Calculated properties

Calculations on a sheet of NbReS4 (+2.4% biaxial strain in its plane) with DFT-PBEsol yield an effective mass of electrons of 1.25 m₀.
Calculations on Sn2Si3C5 in R3m with PET-OMAD-S (machine-learned potential) yield a G_VRH of 117.8 GPa, a Hill Young's modulus EH of 288.0 GPa, an elastic constant C11 of 340.2 GPa, an elastic constant C12 of 96.59 GPa, an elastic constant C13 of 66.43 GPa and an elastic constant C33 of 419.6 GPa.
With DFT-PBEsol, we obtain for BaPbSn2O6 in Amm2 a d_max from O to its first coordination shell of 2.080 Å.
With DFT-PBE, we obtain for manganese dioxide (MnO2) in P42nm (+2% biaxial strain in the (001) plane, other dimensions held) an effective mass of electrons of 1.37 m₀.
With DFT-PBEsol, we obtain for MgZn3O4 in P3m1 (-2% uniaxial strain along [0001]) a min. optical phonon freq. at Γ (imag. as negative) of 76.00 cm-1.
With DFT-PBE, we obtain for a 2D form of Al5Ga3Te4Se4 (-0.8% biaxial strain in its plane) (remark: doubtful) a conduction band minimum below the vacuum level of 3.71 eV.
Calculations on berndtite (tin disulfide) in P-3m1 with DFT-PBE (remark: doubtful: it includes the strain energy of another functional's geometry) yield a ΔE relative to I-42d of -63.20 meV per atom.
Calculations on CdZnS2 in P-4m2 (-1% uniaxial strain along [110]) with DFT-PBE yield a mh* (harmonic average over directions) of 0.339 m₀.
With B3LYP, we obtain for CsFeS2 in Immm a theoretical direct band gap of 2.941 eV and a largest on-site spin moment of 3.440 μB.
Calculations on Ga3AlO6 in Cm (-1% uniaxial strain along [010]) with HSE06@PBE yield a theoretical direct band gap of 4.704 eV. When Al0.5Ga1.5O3 (alloy, monoclinic beta, C2/m) is measured, the band gap is 5.15 eV (film, XPS energy loss onset).
With SCAN, we obtain for HfTi3O8 in Pm (+2% biaxial strain in the (001) plane) an effective mass of electrons of 1.14 m₀.
Calculations on InGaP2 in P3m1 (-2.25% biaxial strain in the (10-10) plane) with DFT-r2SCAN yield an effective mass of electrons of 0.14 m₀. Measurements on InGaP2 (alloy, F-43m) find an electron mass of 0.092 m_e (film, optically detected cyclotron resonance).
With MS2, we obtain for rock-salt titanium carbide in Fm-3m (at 4 GPa) an average DOS within approximately ±0.2 eV of the Fermi level of 0.130 states/eV per atom.
Calculations on aluminum tantalate (AlTaO4) in R-3m with PET-OMat-S+D3(BJ) (machine-learned potential) yield a min. optical phonon freq. at Γ (imag. as negative) of -73.96 cm-1.
Calculations on 4H hexagonal silver (started as P63/mmc) with DFT (LDA) yield a bulk modulus of 135 GPa. In the lab, Ag (Fm-3m) shows a bulk modulus of 104 GPa (single crystal, 300 K, ultrasonic pulse-echo).
Calculations on NbSbBr in P3m1 with PBE+D3(BJ) yield a heat of formation of -0.38 eV/atom.